| formula | symmetry | method | calculated band gap [eV] | observed |
|---|---|---|---|---|
| tetragonal Ga₂GeSe | I4̄2d | TASK | 1.42 | - |
| monoclinic Bi₂Te₃ | P2₁/m | r2SCAN+rVV10 | 0.94 | Bi2Te3 (trigonal, R-3m): band gap = 0.13 eV |
| tetragonal Cd₂SbI | I4̄2d | DFT-HSE06 | 1.44 | - |
| orthorhombic Cd₂ZnSe₃ | Imm2 | an optimally tuned hybrid with spin-orbit coupling | 2.05 | Cd2ZnSe3 (alloy, P63mc): band gap = 1.99 eV (295 K, photoluminescence) |
| orthorhombic La₃PaO₇ | Cmcm | DFT-HSE06 | 4.82 | - |
| LiGe3P3 | Pmc21 | DFT-HSE06 | 1.48 | - |
| melilite-type La₂Be₂GeO₇ | - | DFT-HSE06 | 5.94 | - |
| SrCa(O2)2 | C2/m | DFT-HSE06 | 4.90 | - |
| tetragonal LiCuGa₂Te₄ | I4̄ | DD-r2SCANH with spin-orbit coupling | 1.64 | - |
| Ca24Hf3RuO32 | Pm-3m | PBE0 | 3.15 | - |
| tetragonal Hg₂SnSe₄ | I4̄ | an optimally tuned hybrid with spin-orbit coupling | 0.97 | - |
| beta-NiC₂O₄ | - | DFT-HSE06 | 4.92 | - |
| népouite (Ni₃Si₂O₅(OH)₄) | P31m | r2SCAN+U+rVV10 | 3.31 | - |
| rhombohedral ScInF₆ | R3̄ | DFT-HSE06 | 8.37 | - |
| monoclinic ZnWO₄ | P2/c | r2SCAN+U | 3.42 | - |
| orthorhombic PNF₂ | Cmc2₁ | DFT-HSE06 | 7.68 | - |